r²SCAN gives Ni7Co3La2 (P6/mmm, hexagonal) a net magnetization of 0.60 μB per atom.
Experiment gives Cd0.5Ca0.5O (alloy, Fm-3m) an optical gap of 2.83 eV. HSE predicts that CdCaO2 (R-3m, rhombohedral) has a calculated Eg^dir of 3.98 eV and a calculated fundamental gap including spin–orbit effects of 3.41 eV.
GGA-PBEsol predicts that V2Ti4Sr5NaN12 (P4mm, tetragonal) has a ρ_calc of 4.62 g/cm³, an E_hull (compound itself excluded from the hull) of 52 meV per atom and a DOS at the Fermi level of 0.10 per eV per atom.
r2SCAN+U predicts that MoFeMn2O6 (P1, triclinic) has a ρ_calc of 5.32 g/cm³.
r²SCAN gives TaAgCa2O6 (P21/m, monoclinic) a calculated E_gap of 0.83 eV.
r2SCAN+rVV10 predicts that CoGeS4 (P-1, triclinic) has an E_form of -0.40 eV per atom.
r2SCAN+rVV10 gives InCuBiSe4 (R-3m, rhombohedral) an E_form of -0.46 eV per atom.
r²SCAN gives IrLi4O4 (I4/m, tetragonal) a volume per atom of 10.4 A^3/atom.
Measurements on MgSiO3 (enstatite, Pbca) find a band gap of 8.8 eV (300 K, normal-incidence specular reflectance). HSE gives akimotoite (MgSiO3) (R-3) a calculated E_gap of 8.14 eV.
r2SCAN+DMFT at 600 K, paramagnetic predicts that Cu3V2O8 (P21/c) has a largest instantaneous local magnetic moment along one axis from DMFT of 0.93 μ_B and a maximum persistent local magnetic moment along one axis in the paramagnetic state (DMFT) of 0.82 μ_B.
HSE predicts that ScGaO2 (R-3m) has a calculated E_gap of 0.00 eV.
r2SCAN+rVV10 gives ZnHg2S3 (Cmc21, orthorhombic) a net magnetization of 0.00 μB per atom.
r²SCAN gives Mn2VLa (Cmcm, orthorhombic) a net magnetization of 0.01 μB per atom.
r²SCAN gives Ga4PdCr6 (Cmc21, orthorhombic) a net magnetization of 0.00 μB per atom.
r²SCAN gives GaIrFe2 (P4/mmm, tetragonal) a volume per atom of 13.2 A^3/atom.
r2SCAN+rVV10 predicts that Y4CoPd3Sb4 (P-43m) has a volume per atom of 22.9 A^3/atom.
r2SCAN+rVV10 predicts that FeHfAs2 (Pnma, orthorhombic) (spin-paired calculation) has a volume per atom of 16.3 A^3/atom.
r2SCANh gives TiHfScMgO6 (R3, rhombohedral) a net magnetization of 0.00 μB per atom.
r²SCAN gives BaLaO2 (C2/m) a ρ_calc of 5.85 g/cm³, an E_hull (compound itself excluded from the hull) of 102 meV per atom, a cohesive energy of 5.81 eV per atom and a DOS at the Fermi level of 0.18 per eV per atom.
r2SCAN+U gives LiVF3 (R3c) an E_form of -3.05 eV per atom.
Experimentally, Ga2Se3 (β, Cc) has a band gap of 1.98 eV (300 K, electrical). r2SCAN+rVV10 gives gallium sesquiselenide (P3m1, trigonal) a calculated E_gap of 1.14 eV.
r²SCAN gives Cu2MnCr2WSr3 (P-3m1, trigonal) a net magnetization of 0.00 μB per atom.
r2SCAN+U gives W2NbCr4O14 (P42nm, tetragonal) a modulus of elasticity in shear of 114 GPa and an E-modulus of 294 GPa.
HSE predicts that Th4La2O11 (Cm, monoclinic) has a Heyd–Scuseria–Ernzerhof (HSE06) bulk modulus B of 162 GPa, a modulus of rigidity from HSE06 of 75 GPa and a modulus of elasticity (HSE06) of 194 GPa.